Within DFT (PBEsol), the (11-20) surface plane of CSi3 (R3m) (d_slab = 4.9 Å) is found to have an average nearest-neighbour interatomic distance of 1.979 Å, a film thickness measured between the outermost atomic centers of 4.489 Å and a min. internuclear distance of 1.808 Å.
A neutral N vacancy (site 1 of 2) in Ta2N (P-31m) (27-atom cell, Ta-rich) was studied in PET-OMat-S (machine-learned potential), where its E_form equals 0.1 eV.
A neutral mercury antisite on the selenium site (Hg_Se) in ordered Cd0.5Hg0.5Se0.5Te0.5 (P3m1) (simulation box of 36 atoms) was studied in DFT-LDA, where its total magnetic moment per cell equals 0.000 μB and its maximum local spin moment equals 0.000 μB.
A cadmium atom occupying an aluminum lattice site (Cd_Al) in AlIn2Sb3 (I-4m2) (1/5 substitution) was studied in PET-OMat-S (machine-learned potential), where its substitution energy equals 0.3 eV.
Within DFT (r2SCAN), a neutral hydrogen-site vacancy (V_H) in fluorite-type titanium(II) hydride (simulation box of 48 atoms) is found to have a density of states within about 0.4 eV of the Fermi energy of 0.442 states/eV per atom.
Within HSE06@PBE, YAlO3 (yttrium monoaluminate) (R32) is found to have a calculated widest band gap in the vicinity of the Fermi level of 6.040 eV and a calculated highest occupied to lowest unoccupied eigenvalue gap of 6.040 eV.
Within DFT (PBEsol), Na3AsS4 (sodium tetrathioarsenate) (P-421c) is found to have a static relative permittivity of 11.
InBr3 (C2/m) was studied in LAK, where its mh* (harmonic average over directions) equals 1.585 m_0.
Within DFT (PBEsol), the (11-20) surface plane of TaSi3C4 (P3m1) (d_slab = 6.3 Å) is found to have an average nearest-neighbour interatomic distance of 1.845 Å, a film thickness measured between the outermost atomic centers of 4.963 Å and a min. internuclear distance of 1.769 Å.
Measurements on bulk AlN (P63mc) find a band gap of 6.02 eV. The (10-10) surface plane of 2H-aluminium nitride (d_slab = 5.4 Å) was studied in PBEsol+D3(BJ), where its calculated min. direct gap equals 2.649 eV.
ordered Hf0.5Zr0.5O2 (Pban) was studied in DFT (PBE), where its average electronic part of the relative permittivity equals 5.257 and its isotropically averaged refractive index n(λ → ∞) equals 2.293.
ordered In0.5Ga0.5Se (Cm) was studied in PET-OMAD-S+D3(BJ) (machine-learned potential), where its E_form equals -0.5 eV/atom.
Experiment gives SiO2 (P42/mnm) an optical gap of 8.75 eV (single crystal, 290 K, optical absorption threshold). Within BLYP+D3(BJ), SiO2 (silicon(IV) oxide) (Cc) is found to have a calculated min. direct gap of 6.090 eV.
The (100) surface plane of ordered PbS0.5Se0.5 (Pmn21) (d_slab = 6.4 Å) was studied in DFT (PBEsol), where its ionization energy equals 4.5 eV.
Within DFT (PBE), the (11-20) surface plane of CdPbSeTe (R3m) (d_slab = 6.5 Å) is found to have an ionization energy of 5.0 eV.
When Al2O3 (phase not stated) is measured, the mean surface energy is 0.905 J/m² (face). The (11-20) surface plane of Al2O3 (aluminum(III) oxide) (R-3) (d_slab = 9.6 Å) was studied in DFT (PBEsol), where its specific surface energy equals 1.9 J m⁻².